DFT results

[HSE06@PBE] 2H-gallium antimonide(101̄0) surface, t_film = 3.7 Å: computed smallest direct gap = 2.202 eV [experimental value: GaSb (P63mc): band gap 0.84 eV (nanostructure, monochromated valence EELS onset)]